Crystal, Space group, Case, Method, Remark, Result, observed
GeSc2SeTe3, -, sheet, HSE06, -, computed Eg 0.00 eV, -
rhombohedral InGaNAs, "R3m, #160", -, PET-OMat-S (machine-learned potential), -, minimum optical phonon frequency ω_min at the Γ point (imaginary modes negative) 68.21 cm^-1, -
hexagonal indium nitride, -, -, PBEsol, -, a-axis length 3.540 Å; c lattice constant 5.721 Å; volumetric mass density 6.889 g/cm3; ⟨dNN⟩ 2.159 Å, "a = 3.545, c = 5.703 Å (wurtzite, 298 K), density = 6.81 g/cm³ (298 K)"
Pb3ZrSn2O9, P4mm, -, PBEsol, doubtful: the result may have an error that comes from the set-up or the analysis, mean first-shell distance ⟨R⟩ for the Sn site 2.043 Å, -
orthorhombic SrCaZrMnO6, "Pmmm, #47", -, PBEsol, -, V/N 12.2 A^3/atom, -
hexagonal magnesium telluride, "P6_3mc, #186", at 3 GPa, r2SCAN, doubtful, CBM effective mass 0.37 m₀, -
tetragonal La3ScO4Cl4, "I4mm, #107", -, PBE, -, computed Eg 3.98 eV, -
rhombohedral ordered InSe0.75S0.25, "R3m, #160", -1.6% biaxial strain in the (0001) plane, HSE06, -, computed lowest direct band-gap energy E_dir 1.083 eV, -
EuAl2Si2, P-3m1, "+1.5% uniaxial strain along [0001], other dimensions held", r2SCAN, -, magnetization M 1.38 Bohr magnetons per atom, "unstrained EuAl2Si2 (P-3m1): saturation moment per atom = 1.4 μB (single crystal, in a saturating field, 2 K, SQUID magnetisation)"
HfNBr, -, sheet, HSE06@PBE, -, E_vac − E_VBM 6.85 eV, -
hexagonal Nb5CN4, "P-6m2, #187", -, PBEsol, -, a-axis length 2.952 Å; c lattice constant 14.25 Å; volumetric mass density 8.224 g/cm3; ⟨dNN⟩ 2.209 Å; shortest bond length from N to its first coordination sphere 2.198 Å; first-shell N bond distance (max.) 2.252 Å, -
tetragonal magnesium iodide, "P4/mmm, #123", -, MACE-MPA-0 (machine-learned potential), doubtful: it includes the strain energy of another functional's geometry, formation enthalpy -0.82 eV/atom, MgI2 (P-3m1): formation enthalpy = -86.8 kcal/mol (298 K)
rhombohedral CoPdGe2Si2, "R-3m, #166", -, PBEsol, -, formation enthalpy -0.34 eV/atom, -
orthorhombic Pb2ZrSnO6, "Pmm2, #25", -1% biaxial strain in the (001) plane, PBE, -, a-axis length 4.107 Å; length of lattice vector b 8.165 Å; c lattice constant 4.293 Å; volumetric mass density 8.309 g/cm3; ⟨dNN⟩ 2.132 Å; shortest bond length from Zr to its first coordination sphere 1.970 Å, -
hexagonal Ag2In, "P6_3/mmc, #194", -, PBE, -, volumetric mass density 9.314 g/cm3; ⟨dNN⟩ 2.832 Å; a-axis length 4.819 Å; c lattice constant 5.861 Å; mean first-shell distance ⟨R⟩ for the Ag site 3.067 Å, -
tetragonal Ba2YCu3O8, "P4/mmm, #123", +0.75% biaxial strain in the (100) plane, PBEsol, -, V/N 12.2 A^3/atom, -
Hg3AsSe4I, -, "nanosheet, +2% biaxial strain in its plane", RPBE, doubtful, E_vac − E_VBM 5.65 eV, -
2H-MoTe2, P63/mmc, +2.4% uniaxial strain along [1-100], HSE06@PBE, -, computed Eg 1.03 eV, "unstrained MoTe2 (2H, P63/mmc): band gap = 0.88 eV (300 K, infrared measurement at ambient conditions)"
orthorhombic ordered GaP0.25Sb0.75, "Amm2, #38", -, PW91, -, computed Eg 0.00 eV, -
monoclinic scandium niobate, "P2_1, #4", -, PBEsol+U, doubtful, directional harmonic mean hole mass ⟨1/mh*⟩⁻¹ 3.111 m₀, -
Hg3Zn2S3Se2, R3m, -, Stillinger-Weber (force field), -, bulk elastic modulus 71 GPa, -
trigonal Mg3Se2Te, "P3m1, #156", -0.75% biaxial strain in the (0001) plane, WC, -, energy relative to the unstrained structure 0.710 meV atom⁻¹; direction-averaged in-plane stress σip (positive for tension) -0.533 GPa, -
monoclinic ordered Ta0.5Nb0.5N, "Cm, #8", -, PBEsol, -, density of states within about 0.2 eV of the Fermi energy 0.254 states/eV per atom, -
β-indium monoselenide, -, -4.5% biaxial strain in the (0001) plane, r2SCAN+D3(BJ)-ATM, without LO-TO splitting, highest phonon wavenumber at q = 0 (without LO–TO splitting) 246 cm^-1, unstrained InSe (P63/mmc): highest zone-centre phonon = 227 cm⁻¹ (micro-Raman at room temperature)